Simulation summary

compound & space group & measured & theory & remark & result \\
\hline
Ba3SiSe5 & P6_3mc, No. 186 & Ba3SiSe5 (orthorhombic, Pnma): band gap = 2.58 eV & HSE06 & - & calculated E_g (direct) 2.20 eV \\
NaAgSe (sodium silver selenide) & P4/nmm, No. 129 & - & HSE06 & - & calculated E_g (direct) 0.94 eV \\
YZn2AlSe5 (yttrium zinc aluminum selenide) & R3m, No. 160 & - & HSE06 & - & calculated E_g (direct) 1.11 eV; calculated band gap including spin-orbit coupling 0.98 eV \\
HgZn4Se5 & I-4 & - & HSE06 & - & calculated E_g (direct) 1.84 eV \\
KBaMnFeVO5(PO4) & C2/m, No. 12 & - & r2SCAN+U & - & calculated E_g (direct) 1.66 eV \\
La3Mg4Sb5O21 & C2, No. 5 & - & HSE06 & - & calculated E_g (direct) 3.24 eV \\
Mg2Mn2VO5 (magnesium manganese vanadium oxide) & Immm, No. 71 & - & r2SCAN+U & - & calculated E_g (direct) 2.09 eV \\
Sr2CoPdO4 (strontium cobalt palladium oxide) & Pmn2_1, No. 31 & - & r2SCAN+U & - & calculated E_g (direct) 0.56 eV \\
Al(NO3)2F & Cmcm, No. 63 & - & r2SCAN+rVV10 & - & calculated E_g (direct) 3.93 eV \\
Tb2MgS4 (terbium magnesium sulfide) & Fd-3m, No. 227 & - & HSEsol & 4f levels left out & calculated E_g (direct) 2.55 eV \\
ScAlSiO5 & Pna21 & - & r²SCAN & - & calculated E_g (direct) 5.09 eV \\
BaCu2O3 & I41/amd & - & HSE06 & - & calculated E_g (direct) 2.76 eV; mass density 5.99 g/cm³; energy relative to the most stable decomposition products 37 meV/atom \\
potassium vanadium trioxide & Pbcm, No. 57 & band gap = 3.1 eV (powder, 295 K, diffuse reflectance) & HSE06 & - & calculated E_g (direct) 4.65 eV \\
Sr2MgRhO6 (strontium magnesium rhodium oxide) & I4/m, No. 87 & - & HSE06 & - & calculated E_g (direct) 1.12 eV; mass density 5.49 g/cm³; energy relative to the most stable decomposition products 51 meV/atom \\
AgSbS2 & P21/c & AgSbS2 (miargyrite, monoclinic, Cc): band gap = 1.72 eV (powder, diffuse reflectance spectroscopy) & HSE06 & - & calculated E_g (direct) 1.37 eV \\
FrBiPo2 & R-3m & - & HSE06 & - & calculated E_g (direct) 0.98 eV; calculated band gap including spin-orbit coupling 0.00 eV \\
TiV2Se3 (titanium vanadium selenide) & P6_3/mmc, No. 194 & - & r2SCAN+rVV10 & - & calculated E_g (direct) 0.34 eV \\
NaRuO3 & Imma & - & HSE06 & - & calculated E_g (direct) 1.28 eV \\
BaZn2S3 (barium zinc sulfide) & Cc, No. 9 & - & r²SCAN & - & calculated E_g (direct) 2.74 eV \\
Mn2W2O9 (manganese tungsten oxide) & Pmmn, No. 59 & - & HSE06 & - & calculated E_g (direct) 1.90 eV \\
Ga4As3P & P-43m & Ga4As3P (alloy, F-43m): band gap = 1.72 eV (film, photoluminescence) & HSE06 & - & calculated E_g (direct) 1.67 eV \\
Mg2(CH2O2N)(BO3) & Ama2 & - & HSE06 & - & calculated E_g (direct) 6.27 eV \\
AlOsO4 & I41md & - & HSE06 & - & calculated E_g (direct) 1.37 eV \\
KAgFe2S4 (potassium silver iron sulfide) & Pc, No. 7 & - & HSE06 & - & calculated E_g (direct) 2.11 eV \\
La2HfO5 (lanthanum hafnium oxide) & Cmc2_1, No. 36 & - & HSE06 & - & calculated E_g (direct) 4.92 eV; calculated band gap including spin-orbit coupling 4.85 eV \\
barium monoselenide & Immm, No. 71 & BaSe (NaCl structure, Fm-3m): smallest direct gap = 3.66 eV (2 K, at X) & HSE06 & - & calculated E_g (direct) 2.45 eV \\
Zn2AuInO4 & R-3m & - & HSE06 & - & calculated E_g (direct) 2.39 eV; calculated band gap including spin-orbit coupling 0.73 eV \\
ScIn3S6 & I41md & - & r2SCAN+rVV10 & - & calculated E_g (direct) 1.79 eV \\
Fe3GaO4F4 & Pm & - & r2SCAN+U & - & calculated E_g (direct) 2.53 eV \\
Cs23Ti12O35 & P1 & - & r2SCAN+U & - & calculated E_g (direct) 2.94 eV \\
Rb3SeS2 & Immm, No. 71 & - & HSE06 & - & calculated E_g (direct) 2.51 eV; calculated band gap including spin-orbit coupling 2.27 eV \\
ErMnO3 & R3 & ErMnO3 (hexagonal, P63cm): band gap = 1.6 eV (approximate value) & r2SCAN+U & 4f levels left out & calculated E_g (direct) 0.53 eV \\